Computed values

DFT-PBEsol run on Ag1 Cs1 Cu1 Rb1 Te2 [P-6m2, No. 187], 2 + 2 superlattice finished: volume = 33 Å³ per atom
DFT (r2SCAN) run on 4H-zinc selenide [P6_3mc, No. 186] finished: volume = 23 Å³ per atom [lab value: ZnSe (F-43m): volume = 22.55 Å³/atom (diffraction)]
DFT (r2SCAN) run on rock salt zinc telluride [Fm-3m, No. 225] finished: volume = 24 Å³ per atom [lab value: ZnTe (F-43m): volume = 28.22 Å³/atom (diffraction)]
AM05 run on CdHgTe2 [P4/mmm], 1 + 1 superlattice finished: volume = 27 Å³ per atom
WC run on Fe2PtPdGe2 [P4mm] finished: volume = 14 Å³ per atom
DFT-PBEsol run on Ge1 Mn4 Sc4 Si3 [Pm, No. 6] finished: volume = 15 Å³ per atom
DFT (r2SCAN) run on Ca2 Mo1 O8 Se1 [I-4, No. 82], 1 + 1 superlattice finished: volume = 13 Å³ per atom
DFT-PBEsol run on Ir1 Ti1 Zr1 [Imma, No. 74] finished: volume = 17 Å³ per atom
DFT-PBEsol run on Ni1 Pt1 Ti4 [P4/nmm, No. 129], 2 + 2 superlattice finished: volume = 15 Å³ per atom
PET-MAD-S 1.6+D3(BJ) (machine-learned potential) run on SrY2Se2S2 [P2], 2 + 2 superlattice finished: volume = 28 Å³ per atom
hybrid DFT (HSE06) run on tetragonal zircon bismuth vanadate finished: volume = 14 Å³ per atom [lab value: volume = 14.63 Å³/atom (diffraction)]
DFT-PBEsol run on F2 S1 Sc2 Se1 [Pmm2, No. 25], 3 + 3 superlattice finished: volume = 14 Å³ per atom